Calculated properties

With r2SCAN0, we obtain for TaO2F in Imma a calculated band gap of 5.09 eV. Experiment gives TaO2F (perovskite-type with empty A site, Pm-3m) a band gap of 4.1 eV (powder, diffuse reflectance).

With DFT-HSE06, we obtain for a sheet of CoSeS in P3m1, #156 (1 layer) a calculated band gap of 0.00 eV.

Calculations on Ga4Al2PBi3Sb2 in P1, #1 with DFT-PBEsol yield a calculated band gap of 0.00 eV.

With HISS+SOC, we obtain for a sheet of Bi2STeI2 in Pm, #6 (3 layers) a calculated band gap of 0.22 eV.

Calculations on the (11-20) surface of Al4NP3 in R3m (5.5 Å film) with DFT (LDA) yield a calculated band gap of 0.55 eV.

Calculations on the (100) face of TiNi5Cu2 in I4/mmm, #139 (9.0 Å film) with DFT-PBEsol yield a calculated band gap of 0.00 eV.

Calculations on a (100) film of Au4Cu5Zn (about 13 Å thick (on the ordered crystal's own axes), with Pt for the outermost Au) with DFT-HSE06 yield a calculated band gap of 0.00 eV.

With GW (G0W0@PBE), we obtain for Li8SO3 in Pm-3m, #221 a calculated band gap of 5.30 eV.